Computed values

Compound	Space group	Functional	D(E) averaged from about 0.2 eV below to about 0.2 eV above E$_F$ [states/eV per atom]	Arithmetic mean of the Voigt and Reuss shear moduli [GPa]	VRH Young's modulus [GPa]	Elastic stiffness coefficient c$_{11}$ [GPa]	Elastic stiffness coefficient c$_{12}$ [GPa]	Elastic stiffness coefficient c$_{44}$ [GPa]	observed
C15 TaV2	Fd-3m	PBEsol	1.514	40.29	113.7	277.3	180.1	35.52	shear modulus 47.8 GPa (10 K, resonant ultrasound spectroscopy); TaV2 (alloy, Im-3m): Young's modulus 143.8 GPa (295 K, resonant ultrasound spectroscopy)